{"compound": "KBiTeSe", "space_group": "R3m", "method": "r²SCAN", "a-axis length [angstrom]": 4.421, "c-axis lattice parameter [angstrom]": 23.95, "density ρ [g/cm³]": 5.587, "mean NN distance [angstrom]": 3.113, "mean interatomic distance between tellurium and its 6 nearest neighbouring atoms [angstrom]": 3.346}
{"compound": "Ta₅W₃", "space_group": "Cmmm", "method": "r²SCAN", "a-axis length [angstrom]": 6.493, "b [angstrom]": 9.164, "c-axis lattice parameter [angstrom]": 4.596, "density ρ [g/cm³]": 17.69, "mean NN distance [angstrom]": 2.804}
{"compound": "Ag2InGaSe2Te2", "space_group": "C2", "method": "HSE", "a-axis length [angstrom]": 8.884, "b [angstrom]": 11.96, "c-axis lattice parameter [angstrom]": 6.213, "density ρ [g/cm³]": 5.714, "mean NN distance [angstrom]": 2.580, "β (conventional cell) [°]": 134.2}
{"compound": "MgGaAlSeS2Te", "space_group": "P1", "system": "-1.6% biaxial strain in the (001) plane", "method": "r²SCAN", "a-axis length [angstrom]": 5.584, "b [angstrom]": 5.835, "c-axis lattice parameter [angstrom]": 6.628, "density ρ [g/cm³]": 3.679, "mean NN distance [angstrom]": 2.365, "min. S–1NN distance [angstrom]": 2.269}
{"compound": "Na₂Al₂S₃Te", "space_group": "C2", "method": "GGA-PBEsol", "a-axis length [angstrom]": 11.04, "b [angstrom]": 6.377, "c-axis lattice parameter [angstrom]": 6.628, "density ρ [g/cm³]": 2.734, "mean NN distance [angstrom]": 2.424, "β (conventional cell) [°]": 122.6}
{"compound": "BeIn2SnAs2P2", "space_group": "C2", "method": "HSE", "a-axis length [angstrom]": 12.93, "b [angstrom]": 5.730, "c-axis lattice parameter [angstrom]": 5.726, "density ρ [g/cm³]": 4.959, "mean NN distance [angstrom]": 2.358, "β (conventional cell) [°]": 116.0}
{"compound": "Cu₂GaAlSe₄", "space_group": "I4̄2m", "method": "r²SCAN", "a-axis length [angstrom]": 5.542, "c-axis lattice parameter [angstrom]": 11.29, "density ρ [g/cm³]": 5.167, "mean NN distance [angstrom]": 2.408}
{"compound": "YAg2In", "space_group": "I4/mmm", "method": "r²SCAN", "a-axis length [angstrom]": 4.916, "c-axis lattice parameter [angstrom]": 6.953, "density ρ [g/cm³]": 8.291, "mean NN distance [angstrom]": 3.010, "mean interatomic distance between silver and its 8 nearest neighbouring atoms [angstrom]": 3.010}
{"compound": "Al₃P₂Sb", "space_group": "I4̄m2", "system": "-1% [001] uniaxial strain", "method": "r²SCAN", "a-axis length [angstrom]": 4.047, "c-axis lattice parameter [angstrom]": 16.93, "density ρ [g/cm³]": 3.169, "mean NN distance [angstrom]": 2.437, "min. Al–1NN distance [angstrom]": 2.402, "maximum first-shell Al–neighbour separation r_max [angstrom]": 2.603}
{"compound": "antimony pentoxide", "space_group": "C2/c", "method": "r²SCAN", "a-axis length [angstrom]": 12.70, "b [angstrom]": 4.807, "c-axis lattice parameter [angstrom]": 5.447, "density ρ [g/cm³]": 6.655, "mean NN distance [angstrom]": 1.944, "β (conventional cell) [°]": 103.7, "expt.": "a = 12.65, b = 4.78, c = 5.42 Å (powder, X-ray diffraction, on the paper's own axes), density 6.7 g/cm³"}
{"compound": "CsZnTlF4", "space_group": "I4mm", "method": "HSE", "a-axis length [angstrom]": 4.224, "c-axis lattice parameter [angstrom]": 14.83, "density ρ [g/cm³]": 6.006, "mean NN distance [angstrom]": 2.278}
{"compound": "SrAg₂Se₂", "space_group": "P3̄m1", "method": "HSE", "a-axis length [angstrom]": 4.461, "c-axis lattice parameter [angstrom]": 7.256, "density ρ [g/cm³]": 6.124, "mean NN distance [angstrom]": 2.831}